Formula, Symmetry, Case, measured, Method, Remark, Result
BaPbLaF7, Imm2, -, -, r²SCAN, -, ρ_calc 6.40 g cm⁻³; decomposition energy (negative if stable) 42 meV per atom; cohesive energy (E_coh) 5.29 eV per atom
ZrO(ClO2)2, "C2, No. 5", -, -, "HSE06, on the structure from r2SCAN, of the electrons alone, at long wavelengths", -, birefringence at the HSE06 level 0.361; n_HSE06 1.728
ThOSe, "P4/nmm, No. 129", temperature: 300, -, PBEsol, -, "κ_L in the highest-conductivity direction (BTE, PBEsol, 300 K) 9.87 W/(m·K); smallest eigenvalue of the κ_lat tensor at T = 300 K (PBEsol) 5.64 W/(m·K); lattice thermal conductivity anisotropy ratio (max/min) at 300 K in PBEsol 1.8; average lattice thermal conductivity of the isotopically pure crystal at 300 K (BTE, PBEsol) 8.75 W/(m·K); average phonon linewidth-to-frequency ratio at 300 K from the Boltzmann transport equation with PBEsol 1.1 %; thermal-conductivity-weighted median phonon mean free path Λ_50 at 300 K (Boltzmann transport, PBEsol) 23.2 nm"
Sr2CeO4, "Pbam, No. 55", -, -, Boltzmann equation in r2SCAN, -, "relative coherence contribution to the lattice thermal conductivity at 300 K (BTE, r2SCAN) 5 %; orientationally averaged κ_lat at 300 K from r2SCAN 6.27 W/(m·K); ratio of κ_L in the most conductive direction to that in the least conductive at 300 K (Boltzmann transport, r²SCAN) 1.53; lattice thermal conductivity along the least conductive direction at 300 K (BTE, r2SCAN) 5.28 W/(m·K); average frequency-normalised phonon linewidth at 300 K (Boltzmann transport, r2SCAN) 2.3 %"
Hg3AsSe4I, "P6_3mc, No. 186", -, -, "r2SCAN+rVV10, averaged at 300 K", -, mean hole effective mass m_h* 1.39 m₀
SiO2, "C2/m, No. 12", -, SiO2 (hexagonal quartz-like): density = 2.65 g/cm³; SiO2 (α-tridymite): cohesive energy = 6.3675 eV per atom (0 K), r²SCAN, -, ρ_calc 1.79 g cm⁻³; decomposition energy (negative if stable) 20 meV per atom; cohesive energy (E_coh) 6.45 eV per atom
AsIO2F4, C2, -, -, r2SCAN+D4, -, magnetic moment per atom 0.00 Bohr magnetons per atom
Li2ThSb2, "P-3m1, No. 164", "temperature: 600, carriers: holes, doping: 19", -, AMSET in r2SCAN with spin-orbit coupling, -, thermoelectric power from AMSET for 10¹⁹ holes/cm³ at 600 K 377 μV K⁻¹
Ge2P2S6, "P2_1/c, No. 14", -, -, r2SCAN+D4, -, magnetic moment per atom 0.00 Bohr magnetons per atom
Ba5Nb8O18, P4/mmm, pH: 7, -, "a Pourbaix diagram (r2SCAN, with tabulated energies of ions and oxides)", -, aqueous decomposition free energy ΔG_pbx at 1.23 V and pH 7 0.85 eV per atom; atomic fraction lost to dissolution or gas evolution at pH 7 and 1.23 V (excluding O and H) 38 %; volume ratio of oxygen-containing solid products to the parent phase at pH 7 and 1.23 V 0.8
Ta2O3BrCl3, C2/m, -, -, r2SCAN+D4, without LO-TO splitting, highest optical phonon frequency at Γ 886 cm-1
Ti2TcB2, "P4/mbm, No. 127", -, -, r²SCAN, -, 300 K resistivity of 8-nm-wide square nanowires calculated with the r²SCAN functional 15.9 uOhm cm
LiBiSe2, Fdd2, -, -, derived from perturbation theory for the dielectric response (r2SCAN), -, refractive index for light polarised along the slowest principal axis 4.91; mean Born effective charge Z* of bismuth 7.44 e
Yb2Pb, "P6_3/mmc, No. 194", -, -, r2SCAN+U, -, energy of the trivalent state relative to the divalent state 0.87 eV per ion; volume reduction of the trivalent state relative to the divalent state 12.0 %
LiSc2Al, "Fm-3m, No. 225", -, -, r²SCAN, -, formation energy from the elements -0.24 eV per atom
RhBe3Zn2, "R-3m, No. 166", -, -, r²SCAN, -, formation energy from the elements -0.26 eV per atom
Ca3Cu2O4Br2, "I4/mmm, No. 139", -, -, "r2SCAN, from the Fermi surface", -, ⟨ω_p⟩ 3.00 eV
Hf2Al, I4/mcm, -, -, r2SCAN+rVV10, -, mean atomic volume 20.1 Å^3/atom
Rb2KBi, "P6_3/mmc, No. 194", -, -, HSE06, -, calculated E_g^dir 0.45 eV
BaMg2P2, P-3m1, -, -, r2SCAN+rVV10, -, frequency of the lowest Γ-point optical mode 108 cm-1; maximum zone-center phonon frequency with LO-TO splitting 372 cm-1; mean infrared-active phonon frequency 166 cm-1
CaAs2, "I4/mmm, No. 139", -, -, r2SCAN+rVV10, -, mean atomic volume 23.9 Å^3/atom
Na2GeO3, "Cmc2_1, No. 36", -, -, r²SCAN, -, hydrostatic piezoelectric charge coefficient 5.1 pC/N; minimum principal piezoelectric strain coefficient for a field along the polar axis -6.4 pC/N; maximum shear piezoelectric coefficient 16.4 pC/N; max. thickness-shear k² 12.6 %
SrHgBi, "P3m1, No. 156", non-spin-polarized, -, r²SCAN, -, ρ_calc 8.36 g cm⁻³; cohesive energy (E_coh) 2.14 eV per atom; density of states at the Fermi level 0.466 per eV per atom
HfPI, Pmmn, -, -, HSE06+D3, -, formation energy from the elements -1.04 eV per atom